According to SCAN, TaHf4C5 (R-3m) (remark: doubtful: it includes the strain energy of another functional's geometry) has a ΔEf of -1.04 eV atom⁻¹. At the MACE-MPA-0 (machine-learned potential) level, Ga2Sr4PN (Amm2) (remark: without LO-TO splitting) shows a top zone-centre optical mode of 329 1/cm. At the MACE-MPA-0 (machine-learned potential) level, Na2PO8Cl (P3) (remark: without LO-TO splitting) shows a top zone-centre optical mode of 1098 1/cm. According to PBE, CuCrAsCl (R3m) has a conduction-band effective mass of 0.90 mₑ. According to PBEsol, Al3In2As5 (C2) (ε_biax = -1% in the (001) plane) has a distance from As to its farthest first-shell neighbor of 2.628 Å and a lattice strain Δd/d0 of the (001) planes of 0.864 %. According to PBE, VMo2WS8 (P3m1) (ε_biax = +1.5% in the (0001) plane) has a net spin moment of 0.06 μB per atom. At the PBE level, WHfO4 (Pc) (ε_biax = +1% in the (001) plane) shows a distance from W to its farthest first-shell neighbor of 2.183 Å and a lattice strain Δd/d0 of the (001) planes of -0.989 %. According to MACE-MPA-0 (machine-learned potential), AlCdBaSi2 (P3m1) has a ΔEf of -0.15 eV atom⁻¹. According to PBEsol, Ruddlesden-Popper Ba2ZrO4 (I4/mmm) has an atomic volume of 16.7 Å^3/atom. In the lab, it shows a volume of 17.16 Å³/atom (diffraction). According to r²SCAN, Pt2Ti2GeSi (Pmn21) has a ΔEf of -0.96 eV atom⁻¹. According to SevenNet-l3i5 (machine-learned potential), Mn2ZnTe4 (Fd-3m) (ε_biax = +1.6% in the (110) plane) has an atomic volume of 27.9 Å^3/atom. According to PBE, SnSi2Ge3 (I-4m2) ((001) biaxial strain, ε∥ = +3%, ε⊥ = 0) has a direction-averaged in-plane stress σip (positive for tension) of 3.764 GPa. At the LDA level, GaCuS2 (P4/mmm) ([001] axis strained uniaxially by -2.4%) shows an atomic volume of 14.7 Å^3/atom. In the lab, unstrained GaCuS2 (I-42d) shows a volume of 18.72 Å³/atom (diffraction). According to PBEsol, rock-salt BaS (Fm-3m) (+1% uniaxial strain along [001]) has a density ρ of 4.378 g cm⁻³, a mean NN distance of 3.167 Å, a shortest S–neighbor distance in the first coordination shell of 3.167 Å, a distance from S to its farthest first-shell neighbor of 3.203 Å and an average transverse strain of -0.142 %. When unstrained BaS (cubic, Fm-3m) is measured, the density is 4.3 g/cm³ (293 K). According to PBE, zinc-blende CdS (F-43m) (+1.5% biaxial strain in the (110) plane) has a computed band-gap energy of 1.01 eV. Experiment gives unstrained CdS (sphalerite, F-43m) a band gap of 2.42 eV (298 K). At the HSE06 level, a two-dimensional (2D) nanosheet of GeBiSbTe4 shows a computed band-gap energy of 0.74 eV. According to PBE, NiCoSi (F-43m) (remark: doubtful) has a ΔEf of -0.02 eV atom⁻¹. At the r²SCAN level, AgNaSe (P4/nmm) shows a computed min. direct gap of 0.727 eV. According to PBE+U, MnLi2F6 (P-3m1) has a lattice parameter a of 8.649 Å and a lattice parameter c of 4.479 Å. Measurements on it find a = 8.42, c = 4.59 Å (diffraction). At the PBEsol level, perovskite LuLaO3 (ε_biax = +1.6% in the (010) plane) shows a conduction-band effective mass of 1.96 mₑ. At the PBE level, ScY2NaS4 (C2/m) ([010] axis strained uniaxially by -1.5%) shows a lattice parameter a of 12.85 Å, a b-axis lattice constant of 3.814 Å, a lattice parameter c of 6.782 Å, a density ρ of 3.806 g cm⁻³, a mean NN distance of 2.692 Å and a shortest Na–neighbor distance in the first coordination shell of 2.757 Å. At the PBE level, PbSi5C6 (P3m1) ((0001) biaxial strain, ε∥ = -3.6%, ε⊥ = 0) shows a computed band-gap energy of 0.00 eV. According to GW (G0W0 from PBEsol), AlGaO3 (R-3) has a computed band-gap energy of 6.38 eV. When AlGaO3 (alloy, R-3c) is measured, the band gap is 6.45 eV (film, XPS energy-loss onset). According to PBEsol, Cr2O3 (R-3c) (-1% biaxial strain in the (10-10) plane) has a net spin moment of 0.00 μB per atom.